First-principles data

When BeHg$_{2}$Zn$_{2}$Te$_{5}$ (R3m) is calculated with DFT (PBE) (remark: doubtful: the gap is so narrow that the bands may be crossed or inverted), the theoretical minimum direct band gap is 0.019 eV. We ran PW91 on Cd2ZnTe3 (Imm2) (-3% biaxial strain in the (010) plane) and found that its theoretical minimum direct band gap is 0.762 eV. We ran hybrid DFT (HSE06) on SbInS2Te (Imm2) and found that its theoretical minimum direct band gap is 0.618 eV. When SiCO4 (P21) (+2.4% biaxial strain in the (010) plane, other dimensions held) is calculated with PBE0@PBE, the theoretical minimum direct band gap is 9.225 eV. When HfTiZr$_{2}$O$_{8}$ (Immm) is calculated with B3LYP, the theoretical minimum direct band gap is 4.439 eV. We ran GLLB-SC on Ga$_{5}$AlP$_{6}$ (P3m1) (biaxially strained by +1% in the (0001) plane) and found that its theoretical minimum direct band gap is 2.057 eV. We ran HSE06@PBE on TaSbO$_{5}$ (Cmcm) (P = 3 GPa) and found that its theoretical minimum direct band gap is 3.229 eV. In the lab, SiC (F-43m) shows a smallest direct gap of 6.0 eV (cubic, 300 K). We ran RPBE on 3C-SiC and found that its theoretical minimum direct band gap is 4.585 eV. We ran rev-vdW-DF2 on Al2B4N3P3 (Amm2) and found that its theoretical minimum direct band gap is 1.311 eV. When Si$_{3}$GeSn$_{2}$ (Imm2) is calculated with hybrid DFT (HSE06), the theoretical minimum direct band gap is 0.759 eV. We ran DFT (PBEsol) on AlBN$_{2}$ (P3m1) ((0001) biaxial strain, ε$_{∥}$ = -4.5%, ε$_{⊥}$ = 0) and found that its theoretical minimum direct band gap is 4.169 eV. In the lab, BN (hexagonal (h-BN), P63/mmc) shows a smallest direct gap of 6.4 eV (film, 300 K, photocurrent spectroscopy). When w-BN (biaxially strained by -0.8% in the (10$\bar{1}$0) plane) is calculated with HSE06@PBE, the theoretical minimum direct band gap is 9.999 eV. When MgZn2Te3 (Cm) (+2% uniaxial strain along [100]) is calculated with PBEsol0, the theoretical minimum direct band gap is 2.688 eV. When La$_{2}$YAl$_{3}$O$_{9}$ (P4/mmm) (biaxially strained by +1.5% in the (001) plane) is calculated with DFT (r2SCAN), the theoretical minimum direct band gap is 3.867 eV. When In2GaAlO6 (Cm) is calculated with optB88-vdW, the theoretical minimum direct band gap is 1.175 eV. As measured, unstrained Ta2O5 (Amm2) has a band gap of 4.0 eV (powder, diffuse reflectance). We ran DFT (PBEsol) on Ta$_{2}$O$_{5}$ (Cm) (applied [100]–[010] shear of +1.5%) and found that its theoretical minimum direct band gap is 3.132 eV. As measured, Ga0.8In0.2As (alloy, F-43m) has a band gap of 1.13 eV (film, 300 K, direct; epitaxial single crystal on (100) GaAs, n = 1e17-1e18 cm-3, electroreflectance). We ran mBJ on InGa4As5 (Imm2) (+1% biaxial strain in the (001) plane) and found that its theoretical minimum direct band gap is 0.833 eV. When KNbO3 (Pm-3m) is calculated with GW (G0W0@PBE), the theoretical minimum direct band gap is 3.094 eV. When InScNP (P3m1) ((0001) biaxial strain, ε$_{∥}$ = +2.25%, ε$_{⊥}$ = 0) is calculated with hybrid DFT (HSE06), the theoretical minimum direct band gap is 1.829 eV. When K$_{2}$NaGaAs$_{2}$ (Ibam) is calculated with PBE0@PBE, the theoretical minimum direct band gap is 2.285 eV. When Mg$_{2}$PI (R3m) is calculated with r2SCAN+D3(BJ), the theoretical minimum direct band gap is 1.618 eV. Experiment gives Cs2SnCl6 (Fm-3m) a band gap of 3.9 eV (vacancy-ordered double perovskite). When vacancy-ordered double perovskite Cs$_{2}$SnCl$_{6}$ (Fm$\bar{3}$m) is calculated with GW (G0W0@PBE), the theoretical minimum direct band gap is 5.255 eV. When SrAl2TiO6 (P4/mmm) is calculated with DFT (PBE), the theoretical minimum direct band gap is 0.878 eV. Experimentally, MgZnO2 (alloy, P63mc) has a band gap of 4.5 eV (film). When MgZnO$_{2}$ (R$\bar{3}$m) is calculated with HSE06@PBE, the theoretical minimum direct band gap is 4.846 eV.